We ran DFT (PBE) on TiSi2C3 in P3m1 (+1% uniaxial strain along [0001]) and found that its m_h* (harmonic average over directions) is 0.773 m0, its E(ε) − E(0) is 1.258 meV atom⁻¹ and its axial stress under uniaxial loading (tensile positive) is 3.620 GPa. When Co₃Fe₄Pt in #65 is calculated with EAM (force field), the cell volume per atom is 11.4 Å3/atom. We ran SevenNet-l3i5 (machine-learned potential) on AuInSeTe in #156 (6 GPa) and found that its cell volume per atom is 28.5 Å3/atom. We ran PBEsol+U on TiO2 in P42/nmc (on the lattice of HfO2) and found that its m_h* (harmonic average over directions) is 1.357 m0. Experimentally, unstrained TiO2 (anatase, I41/amd) has a hole mass of 0.8 m_e (298 K). When AlBGaN₃ in #8 (16 GPa) is calculated with rev-vdW-DF2 (remark: doubtful), the m_h* (harmonic average over directions) is 0.882 m0. When AuInO₂ in #99 is calculated with DFT (r2SCAN) (remark: doubtful: it includes the strain energy of another functional's geometry), the E_f is -0.41 eV atom⁻¹. When NbW2Mo3 in C2/m (+1.6% biaxial strain in the (010) plane) is calculated with DFT (r2SCAN), the cell parameter a is 9.675 Å, the unit-cell parameter b is 4.444 Å, the unit cell dimension c is 5.589 Å, the ρ_calc is 12.65 g/cm³, the avg. NN distance r_NN is 2.740 Å and the shortest W–neighbor distance in the first coordination shell is 2.726 Å. When NbMoO5 in Amm2 is calculated with rev-vdW-DF2, the net spin moment is 0.07 μB per atom. We ran DFT (r2SCAN) on lithium chromium oxide in #12 and found that its highest spin moment of any atom is 2.380 μB. As measured, LiCrO2 (R-3m) has an ordered moment of 2.68 μB (for Cr, neutron diffraction). We ran DFT (PBE) on Co₄RuSi₁₀ in #166 (+3% strain applied along the [0001] axis) and found that its cell volume per atom is 13.4 Å3/atom. When Ruddlesden-Popper Sr2SnO4 in I4/mmm (-1% biaxial strain in the (001) plane) is calculated with CHGNet 0.3.0 (machine-learned potential), the E(ε) − E(0) is 1.785 meV atom⁻¹ and the half-trace of the in-plane stress tensor (compression negative) is -1.967 GPa. We ran MACE-MPA-0 (machine-learned potential) on high-temperature cubic barium sulfate and found that its E_f is -2.29 eV atom⁻¹. As measured, BaSO4 (barite, Pnma) has a formation enthalpy of -1473 kJ/mol (298 K). We ran MACE-MPA-0 (machine-learned potential) on CFeSnTi₂ in #123 (remark: not the ground state) and found that its bulk modulus B is 172 GPa. When Ge3Si in P-6m2 (+1.5% uniaxial strain along [0001]) is calculated with DFT (PBEsol) (remark: without LO-TO splitting), the highest Γ-point phonon frequency is 390 cm-1. We ran LAK on inverse spinel magnesium orthostannate in #74 (shear strain of +1.5% between the [010] and [001] directions) and found that its electron effective mass is 0.32 m0. When Mo₃S₈W in #8 (ε = +2% along [010], all other strain components zero) is calculated with HSE06@PBE, the calculated VBM–CBM gap is 1.30 eV. We ran PBE0 on CoF₄Li in #14 (remark: not the ground state) and found that its net spin moment is 0.67 μB per atom. When Bi₅Sb₃ in #160 (1.5 GPa) is calculated with MACE-MPA-0 (machine-learned potential), the cell volume per atom is 33.8 Å3/atom. We ran revPBE+D3 on indium monosulfide in #140 (-0.75% strain applied along the [110] axis) and found that its cell volume per atom is 26.1 Å3/atom. Measurements on unstrained InS (Pnnm) find a volume of 23.29 Å³/atom (diffraction). When wurtzite aluminum nitride (12 GPa) is calculated with DFT (PBE), the m_h* (harmonic average over directions) is 0.680 m0. When InAl2F9 in P4/mmm is calculated with DFT (PBEsol), the m_h* (harmonic average over directions) is 2.808 m0. We ran PET-OMat-S (machine-learned potential) on B₈CaMg in #31 (remark: without LO-TO splitting) and found that its highest Γ-point phonon frequency is 1091 cm-1. We ran PBE0 on LaLuO3 in P3m1 and found that its calculated smallest valence-to-conduction band gap at the same k-point is 6.786 eV. Experimentally, LaLuO3 (perovskite, Pnma) has an optical gap of 5.6 eV. We ran MS2 on LaPtSn in P-62m and found that its density of electronic states g(E) within roughly 0.2 eV on either side of the Fermi level is 0.281 states/eV per atom.